- MgTa2O6 (magnesium ditantalate) (space group P-31m, #162): hybrid DFT (HSE06) calculated least direct gap 5.52 eV, calculated band gap with spin-orbit coupling 5.28 eV, density 7.59 g/cm³, energy above competing phases 86 meV/atom; vs experimental value: MgTa2O6 (P42/mnm): optical gap = 4.28 eV (at an unstated temperature, from the absorption edge in transmission, on a single crystal)
- Li2CaSiO4 (space group I-42m), interstitial O: DFT (r2SCAN) binding energy of one added O atom -1.58 eV, volume that one added O atom takes up 11.1 Å³, change of the cell's net moment with one O atom added 0.00 μB